Formula	Space group	Theory	Result	measured
Ba2BiFeS5	No. 62	r2SCAN+rVV10	largest sphere-integrated spin magnetisation 3.47 μB; energy of the most stable non-altermagnetic spin configuration with respect to the most stable altermagnetic one -12 meV per magnetic atom	ordered moment = 3.78 μB (orthorhombic Pnma, for Fe, neutron powder diffraction)
Li4FeCrO6	No. 1	r2SCAN+U	largest sphere-integrated spin magnetisation 3.32 μB	-
Sm-type Gd	-	DFT-r2SCAN	largest sphere-integrated spin magnetisation 7.71 μB	Gd (P63/mmc): ordered moment = 6.44 μB (single crystal, for Gd, local 4f moment by spin density integration, below saturation at unstated measurement temperature, excludes conduction electron polarization, polarized neutron diffraction)
MnVF5	No. 71	r2SCAN+U	largest sphere-integrated spin magnetisation 4.14 μB	-
Gd2AlGe6	No. 12	DFT-r2SCAN	largest sphere-integrated spin magnetisation 7.10 μB; energy of the most stable non-altermagnetic spin configuration with respect to the most stable altermagnetic one -14 meV per magnetic atom	-
ScCo2Sn	Fm-3m	DFT-r2SCAN	largest sphere-integrated spin magnetisation 1.31 μB	ordered moment = 0.55 μB (for Co, magnetization at 5 K)
Sc5FeZn4	No. 123	DFT-r2SCAN	largest sphere-integrated spin magnetisation 2.40 μB	-
MgFeF4	No. 15	r2SCAN+U	largest sphere-integrated spin magnetisation 3.48 μB	-